DFT results

r2SCAN+D3(BJ) gives C5H5Br2N [Pca2_1] a longest N–X distance (X = first-shell neighbor) of 1.058 Å.
N12 predicts that the calcium titanium oxide Ca2TiO4 [P4_122] has a directionally averaged hole effective mass (harmonic mean) of 2.263 m_e.
MACE-MPA-0 (machine-learned potential) gives ZrSc5Ru8In2 intermetallic [P2/m] (remark: without LO-TO splitting) a highest Γ-point phonon frequency of 228 1/cm.
PBEsol predicts that PuB12 (plutonium dodecaboride) [Fm-3m] has a net magnetic moment μ of 0.32 μ_B/atom.
r2SCAN+D3(BJ) gives AgCu3Zn4 intermetallic [P4/mmm] a ΔH_f of -0.07 eV atom⁻¹.
PET-MAD-S 1.6 (machine-learned potential) gives Cs3FH2 [Immm] a mean atomic volume of 30.1 A^3/atom.
r²SCAN gives Au2O (gold(I) oxide) [Imma] (remark: doubtful) a calculated band gap of 0.15 eV.
r²SCAN predicts that B2LiNaP4Rb4 [Cm] has a mean atomic volume of 28.1 A^3/atom.
WC predicts that FePt2Ni intermetallic [P4/mmm] (+1.5% biaxial strain in the (001) plane) has a density of states N(E) averaged over approximately E_F ± 0.2 eV of 0.840 states/eV per atom, an average Fermi velocity of 3.293 10⁵ m/s, a spin polarisation of the electronic states near the Fermi level of -58.29 % and a maximum site-projected spin moment of 3.234 μB.
r²SCAN predicts that Pd2Ni2In2BiSb [Pm] has a density of states N(E) averaged over approximately E_F ± 0.2 eV of 0.488 states/eV per atom.
PET-OMat-S (machine-learned potential) gives InS [I4/mmm] a mean atomic volume of 22.9 A^3/atom. When InS (Pnnm) is measured, the volume is 23.29 Å³/atom (diffraction).
SevenNet-l3i5 (machine-learned potential) gives BaSrCo4P8 [P4/mmm] (+1% biaxial strain in the (001) plane) a mean atomic volume of 17.2 A^3/atom.